Computed values

We ran r2SCAN+rVV10 on RbS3 (P-1) and found that its formation enthalpy is -0.61 eV per atom.

When Y<sub>2</sub>Ni<sub>4</sub>RhGe<sub>3</sub> (P-4m2) is calculated with DFT (r2SCAN), the formation enthalpy is -0.63 eV per atom.

We ran DFT (r2SCAN) on Sr<sub>2</sub>AgGa<sub>3</sub> (Fmmm) and found that its colour parameter L* is 81, its CIELAB a* is 2, its CIELAB b* (+ yellow, − blue) is 30 and its CIELAB chroma is 30.

When ordered Rb<sub>1.5</sub>Na<sub>0.5</sub>ThTe<sub>3</sub> (C2/m) is calculated with r2SCAN+rVV10, the hull distance is 25 meV/atom, the cohesive energy per atom is 4.02 eV per atom, the ρ is 5.30 g/cm^3 and the formation energy E<sub>f</sub> calculated with spin–orbit coupling (SOC) is -1.405 eV per atom.

When CaLaPd4Al2 (P-6m2) is calculated with DFT (r2SCAN), the elastic stiffness C11 is 141 GPa, the elastic stiffness C12 is 72.8 GPa, the elastic stiffness C13 is 48.4 GPa, the elastic stiffness C33 is 84.0 GPa and the elastic stiffness C44 is 24.5 GPa.

We ran r2SCAN+rVV10 shifted to the HSE06 gap on C<sub>15</sub>H<sub>15</sub>Cl<sub>2</sub>N<sub>3</sub>O<sub>4</sub> (P-1) and found that its optical absorption edge at 1 μm⁻¹ (direct transitions only) is 4.55 eV, its calculated energy difference ΔE (absorption onset minus band gap) is 0.10 eV, its optical absorption edge at 10 μm⁻¹ (direct transitions only) is 4.71 eV, its α<sub>dir</sub>(589 nm) is 0.00 per μm and its theoretical maximum power conversion efficiency of a 0.5 μm thick solar cell from direct absorption is 0.0 %.

We ran r2SCAN+rVV10 on Cu<sub>3</sub>Ga<sub>3</sub>Te<sub>4</sub>Se<sub>2</sub> (C2) and found that its bulk modulus is 62 GPa.

When MgHfAu<sub>2</sub> (Fm-3m) is calculated with DFT (r2SCAN), the elastic stiffness C11 is 164 GPa, the elastic stiffness C12 is 120 GPa and the elastic stiffness C44 is 54.4 GPa.

We ran hybrid DFT (HSE06) on CaMnF<sub>6</sub> (Fm-3m) and found that its calculated E<sub>gap</sub> is 5.50 eV.

We ran r2SCAN+U on CoInF<sub>5</sub> (C2/c) and found that its elastic stiffness C44 is 33.8 GPa, its elastic stiffness C55 is 64.9 GPa, its elastic stiffness C66 is 20.0 GPa, its elastic stiffness C15 is 65.5 GPa, its elastic stiffness C25 is -25.9 GPa and its elastic stiffness C35 is -18.4 GPa.

We ran r2SCAN+rVV10 on CaPu<sub>2</sub>Te<sub>4</sub> (I-42d) and found that its number of electrons in occupied 6d states per Pu atom is 2.2, its number of electrons in occupied 5f states per Pu atom is 5.4, its plutonium 5f band centre (filled states only, valence band top at zero) is -0.82 eV, its number of electrons in occupied 5s states per Te atom is 1.6, its tellurium 5s band centre (filled states only, valence band top at zero) is -10.77 eV and its number of electrons in occupied 5p states per Te atom is 4.5.

When CsNaMgI4 (P21/m) is calculated with r2SCAN+rVV10, the formation enthalpy is -1.43 eV per atom.

When Rb2CuI2Cl2 (Cmce) is calculated with r2SCAN+rVV10, the magnetization M is 0.00 μ_B/atom.

When InAlP2 (I-42d) is calculated with r2SCAN shifted to the HSE06 gap, the long-wavelength index of refraction is 2.84, the ε<sub>inf</sub> is 8.09, the refractive index at 589 nm is 3.11, the long-wavelength birefringence is 0.039, the birefringence at 589 nm is 0.052 and the optical absorption edge at 1 μm⁻¹ (direct transitions only) is 2.75 eV. In the lab, InAlP2 (alloy, F-43m) shows a refractive index of 2.9251 (film, at 1735.21 nm, spectroscopic ellipsometry at 1.735 µm).

When Sr<sub>3</sub>Au<sub>4</sub> (Immm) is calculated with DFT (r2SCAN), the Fermi-level DOS projected onto Sr 4d orbitals (per eV per Sr atom) is 0.48 and the Fermi-level DOS projected onto Au 5d orbitals (per eV per Au atom) is 0.037.

When SrInUBr<sub>6</sub> (P-31c) is calculated with r2SCAN+U, the magnitude of the U spin magnetic moment with spin-orbit coupling is 2.68 μB and the total spin magnetic moment with spin-orbit coupling is 2.90 μB per formula unit.

When CdScNpO<sub>6</sub> (P-31c) is calculated with DFT (r2SCAN), the formation enthalpy is -2.65 eV per atom.

We ran r2SCAN+rVV10 on C<sub>17</sub>H<sub>12</sub>Mn<sub>2</sub>O<sub>5</sub> (Pmn2<sub>1</sub>) and found that its hull distance is 300 meV/atom, its cohesive energy per atom is 5.26 eV per atom and its ρ is 1.90 g/cm^3.

We ran r2SCAN+rVV10 on CsSmCdSe<sub>3</sub> (Cmcm) and found that its valence-band separation E<sub>v1</sub> − E<sub>v2</sub> is 0.01 eV.

When Ti<sub>3</sub>AlN (C2/m) is calculated with DFT (r2SCAN), the reflectance at 450 nm is 50 %, the reflectance at 550 nm is 51 %, the reflectance at 633 nm is 52 % and the reflectance at 650 nm is 52 %.

We ran r2SCAN+rVV10 shifted to the HSE06 gap on KPuGe<sub>2</sub>Br<sub>8</sub> (P-1) and found that its optical absorption edge at 1 μm⁻¹ (direct transitions only) is 3.23 eV, its calculated energy difference ΔE (absorption onset minus band gap) is 0.28 eV, its optical absorption edge at 10 μm⁻¹ (direct transitions only) is 4.66 eV, its α<sub>dir</sub>(589 nm) is 0.00 per μm and its theoretical maximum power conversion efficiency of a 0.5 μm thick solar cell from direct absorption is 1.4 %.

When trirubidium arsenate (Pnma) is calculated with DFT (r2SCAN), the mean Bader charge on rubidium atoms is 0.86 e, the mean Bader charge on arsenic atoms is 2.73 e and the mean Bader charge on oxygen atoms is -1.33 e.

When TlCaMnCl<sub>6</sub> (P-3) is calculated with r2SCAN+U+rVV10, the formation enthalpy is -1.73 eV per atom.

We ran hybrid DFT (HSE06) on Tl2PdBrCl3 (Amm2) and found that its calculated E<sub>gap</sub> is 1.73 eV.

When Sr<sub>3</sub>Ir<sub>4</sub>Ge<sub>4</sub> (Immm) is calculated with DFT (r2SCAN), the unscreened intraband plasma energy is 3.02 eV, the smallest principal value of unscreened ħω_p is 2.16 eV, the lowest plasmon frequency is 14.50 eV, the LSPR quality factor −ε′/ε″ (λ = 633 nm) is 0.02, the solar energy absorption of an opaque layer is 46 % and the visible light transmittance of a 10 nm film is 28 %.

When Ag2MoI4O14 (C2/c) is calculated with DFT (r2SCAN), the hull distance is 0.0 meV/atom, the cohesive energy per atom is 3.30 eV per atom, the ρ is 5.59 g/cm^3 and the formation energy E<sub>f</sub> calculated with spin–orbit coupling (SOC) is -0.613 eV per atom.

We ran DFT (r2SCAN) on MgTaF<sub>6</sub> (P-1) and found that its E<sub>coh</sub> with spin-orbit coupling is 5.29 eV per atom.

When MnIn<sub>2</sub>IO<sub>8</sub> (Cmmm) is calculated with hybrid DFT (HSE06), the calculated smallest valence-to-conduction band separation at the same k-point is 2.61 eV and the calculated electronic band gap E<sub>g</sub> with SOC included is 2.46 eV.

When BaLa<sub>4</sub>Ti<sub>4</sub>O<sub>15</sub> (P3c1) is calculated with DFT (r2SCAN), the number of electrons in occupied 5p states per Ba atom is 5.9, the barium 5p band centre (filled states only, valence band top at zero) is -9.97 eV, the number of electrons in occupied 5d states per La atom is 1.1, the lanthanum 5d band centre (filled states only, valence band top at zero) is -2.42 eV, the number of electrons in occupied 4f states per La atom is 0.2 and the lanthanum 4f band centre (filled states only, valence band top at zero) is -1.45 eV.

We ran r2SCAN+U+rVV10 on Fe<sub>2</sub>(C<sub>2</sub>O<sub>4</sub>)(HPO<sub>4</sub>)<sub>2</sub>·4H<sub>2</sub>O (P2<sub>1</sub>/c) and found that its principal EFG component V<sub>zz</sub> at the Fe site is -1.22 ×10²¹ V/m², its Fe quadrupolar asymmetry parameter η<sub>Q</sub> is 0.34, its principal EFG component V<sub>zz</sub> at the C site is 3.72 ×10²¹ V/m², its C quadrupolar asymmetry parameter η<sub>Q</sub> is 0.36, its principal EFG component V<sub>zz</sub> at the P site is 2.02 ×10²¹ V/m² and its P quadrupolar asymmetry parameter η<sub>Q</sub> is 0.88.

When Sr<sub>2</sub>CdPtO<sub>6</sub> (P2<sub>1</sub>/c) is calculated with DFT (r2SCAN), the intraband plasma frequency is 0.99 eV, the Fermi-surface rms average of v<sub>F</sub> is 1.10 ×10⁵ m/s, the resistivity–mean free path product (ρλ) is 59.1 ×10⁻¹⁶ Ω m², the lowest plasma frequency ω<sub>p</sub> is 0.93 eV, the maximum plasma frequency is 1.10 eV and the ρ<sub>0λ</sub> along the best axis is 49.8 ×10⁻¹⁶ Ω m².

We ran DFT (r2SCAN) on ordered Ta<sub>0.25</sub>Nb<sub>0.75</sub>V<sub>2</sub> (P3m1) and found that its mean Bader charge on tantalum atoms is 0.14 e, its mean Bader charge on niobium atoms is 0.41 e and its mean Bader charge on vanadium atoms is -0.17 e.